DFT results

| Crystal | Symmetry | System | Functional | Remark | Calculated E_g (direct) [eV] | expt. |
|---|---|---|---|---|---|---|
| Bi1 Ca1 F1 S2 | P4/nmm | - | LDA | doubtful: the k-points may have missed a band edge, or a crossing of bands | 0.680 | - |
| SnGe2N4 | P21/m | (010) surface, 6.4 Å film | HSE06@PBE | - | 1.690 | - |
| (10-10)-oriented Al1 In1 S3 surface | R-3 | 7.3 Å thick | LDA | - | 1.318 | - |
| (11-20)-oriented ordered Mg0.5Zn0.5Te surface | R3m | 6.6 Å thick | PBE0@PBE | - | 3.473 | - |
| silica (SiO2) | Cc | (010) face, 12.8 Å thick | WC | - | 1.824 | bulk SiO2 (P42/mnm): optical gap 8.75 eV (single crystal, 290 K, optical absorption threshold) |
| (11-20)-oriented ordered InP0.5As0.5 surface | R3m | 10.7 Å thick | HSE06 | - | 1.420 | - |
| (001)-oriented rutile tin dioxide surface | P4_2/mnm | 4.8 Å thick | PBE | - | 0.825 | bulk SnO2 (P42/mnm): band gap 3.5 eV (approximate) |
| zinc-blende SiGe | F-43m | - | LAK | - | 2.616 | - |
| carbon dioxide (CO2) | P3_121 | (0001) face, 6.1 Å thick | PBEsol | - | 5.312 | - |
| silver aluminum sulfide (AgAlS2) | P3m1 | (11-20) face, 12.2 Å thick | PBEsol | - | 1.489 | bulk AgAlS2 (I-42d): band gap 3.13 eV (single crystal, room-temperature gap) |
| (11-20)-oriented ordered PbS0.5Se0.5 surface | R-3m | 8.5 Å thick | HSE06 | - | 1.822 | bulk PbS0.5Se0.5 (alloy, Fm-3m): band gap 0.33 eV (300 K) |
| (10-10)-oriented As2 Ga3 P1 surface | P6_3mc | 10.2 Å thick | r2SCAN | - | 1.266 | - |